PET-OMat-S (machine-learned potential) predicts that LiSeAsS (space group Cm) (-1% (100) biaxial strain) has an atomic volume of 20.6 Å³ per atom. HSE12s predicts that YGa (space group Cmcm) (+2% uniaxial strain along [100]) has an atomic volume of 24.4 Å³ per atom. In experiments on unstrained YGa (Cmcm), the volume is 23.79 Å³/atom (diffraction). DFT-r2SCAN predicts that Ti5Rh (space group C2/m) has a lattice parameter a of 10.08 angstrom, a unit cell dimension b of 3.072 angstrom, a unit-cell parameter c of 6.675 angstrom, a volumetric mass density of 5.839 g/cc, an avg. NN distance rNN of 2.678 angstrom and an angle β between the conventional lattice vectors a and c of 109.7 deg. DFT-r2SCAN predicts that Mg3CuZn2CdSi2 (space group Amm2) has an E_form of -0.04 eV per atom. DFT-PBEsol gives UGa2 (space group P6/mmm) (remark: doubtful: the cell's symmetry or starting geometry may have kept it from a lower structure) a volumetric mass density of 11.64 g/cc, an avg. NN distance rNN of 2.747 angstrom, a lattice parameter a of 4.692 angstrom, a unit-cell parameter c of 2.824 angstrom and an average of the 11 shortest interatomic distances from the Ga site of 2.919 angstrom. In experiments on it, the density is 10.3 g/cm³ (AlB2 type, 298 K, X-ray density, X-ray diffraction) and a = 4.21, c = 4.01 Å (AlB2 type). HSEsol gives MoRuCoSi3 (space group Pmm2) an electronic density of states near the Fermi level (within about 0.2 eV) of 0.307 states/eV per atom. MN15-L predicts that Zr4IrRh3As4 (space group P-43m) has an orientationally averaged effective hole mass (harmonic average) of 0.352 mₑ. GFN1-xTB (tight binding) gives Ge10Sn3SiC2 (space group Cm) (+3.6% strain applied along the [010] axis) an atomic volume of 22.1 Å³ per atom.